According to rSCAN, CrSi2-type tantalum digermanide has a computed energy gap of 0.00 eV. Experiment gives it a band gap of 0 eV (C40, a metal, no gap).

At the SG4 level, Ta3In (#223) (at 6 GPa) shows a computed energy gap of 0.00 eV.

According to GW (G0W0@PBE), CuAu-ordered GaAlN2 has a computed energy gap of 4.31 eV.

According to r²SCANh+SOC, Pb2HgSn2S5 (#166) has a computed energy gap of 0.59 eV.

At the HSE06 level, In2AlNAs2 (#156) shows a computed energy gap of 0.00 eV.

At the HSE06 level, CaCdAl4 (#216) shows a computed energy gap of 0.00 eV.

At the r2SCAN level, D019 Ni3Sn (+0.8% biaxial strain in the (10-10) plane) shows a computed energy gap of 0.00 eV. Experiment gives unstrained Ni3Sn (P63/mmc) a band gap of 0 eV (metallic, no gap).

At the HSE06 level, kesterite Ag2ZnSnTe4 (+0.75% biaxial strain in the (001) plane) shows a computed energy gap of 0.88 eV.

According to HSEsol+SOC, BaAsF (#63) (+2% biaxial strain in the (001) plane, other dimensions held) has a computed energy gap of 0.00 eV.

At the DD-r²SCANH level, Au2Al2STeSe2 (#5) shows a computed energy gap of 2.25 eV.

According to r2SCAN, AgAuCuZn (Pmmm) has a computed energy gap of 0.00 eV.

According to QSGW, rhombohedral LAO (+1.5% shear strain between [1-100] and [11-20]) has a computed energy gap of 6.12 eV. Measurements on unstrained LaAlO3 (perovskite, R-3c) find a band gap of 5.6 eV.

At the r2SCAN level, Na2PdClBr3 (#38) shows a computed energy gap of 1.03 eV.

According to HSE06, W2TiSi2C5 (#160) (+1% uniaxial strain along [0001]) has a computed energy gap of 0.00 eV.

According to HSE06, KLi2VO4 (#121) has a computed energy gap of 5.49 eV.

At the WC level, HfS (hafnium monosulfide) (#109) (remark: doubtful: the gap is so narrow that the bands may be crossed or inverted) shows a computed energy gap of 0.03 eV.

According to HISS, HfGe2 (hafnium digermanide) (#63) has a computed energy gap of 0.00 eV. Experiment gives it a band gap of 0 eV (a metal, no gap).

According to r²SCAN+rVV10, Ge3SnTe4 (#166) (remark: doubtful: the gap is so narrow that the bands may be crossed or inverted) has a computed energy gap of 0.08 eV.

At the HSE06 level, NiSnF6 (#148) shows a computed energy gap of 5.37 eV.

At the PBEsol+DMFT level, YCo3B2 (#191) shows a computed energy gap of 0.00 eV. As measured, it has a band gap of 0 eV (a metal, no gap).

According to optB86b-vdW, Hg2Be3S4Se (#160) has a computed energy gap of 0.00 eV.

According to r2SCAN, GaSbNAs (#31) (remark: doubtful) has a computed energy gap of 0.38 eV.

According to LDA, TaTi3Si2Ge2 (#47) has a computed energy gap of 0.00 eV.

At the ωB97X level, Ba2Y2O5 (#12) (-1.5% uniaxial strain along [100]) shows a computed energy gap of 9.19 eV.